Simulation summary

Q: What does PBEsol give for tetragonal perovskite SrRuO3 (No. 140) (+2.4% uniaxial strain along [100])?
A: The DOS within ~0.2 eV of E_F is 0.584 states/eV per atom, the spin polarization ratio near the Fermi energy is -18.70 %, the largest atomic spin magnetic moment is 1.059 μ_B, the E_strained − E_unstrained is 3.832 meV/atom and the σ_uniaxial (tensile > 0) is 4.359 GPa.
Experiment gives unstrained SrRuO3 (Pnma) an ordered moment of 1.4 μB (for Ru, neutron powder diffraction).

Q: What does LDA give for magnesium niobium oxide (MgNb2O6) (No. 113) (remark: doubtful: it includes the strain energy of another functional's geometry)?
A: The formation energy from the elements is -3.18 eV atom⁻¹.
Experiment gives MgNb2O6 (Pbcn) a formation enthalpy of -2576 kJ/mol (powder, DSC heat of reaction of MgO with Nb2O5).

Q: What does rev-vdW-DF2 give for ordered W0.25Mo0.75O3 (No. 6) (+1.8% shear strain between [100] and [001])?
A: The mean nearest-neighbour (NN) spacing is 1.778 angstrom, the min. O–1NN distance is 1.680 angstrom and the longest O bond length in the first coordination shell is 1.955 angstrom.

Task: estimate the PBEsol result for intermetallic Co3Pt2Pd (No. 123) (+0.8% uniaxial strain along [110]).
Answer: magnetic moment per atom 1.11 μ_B/atom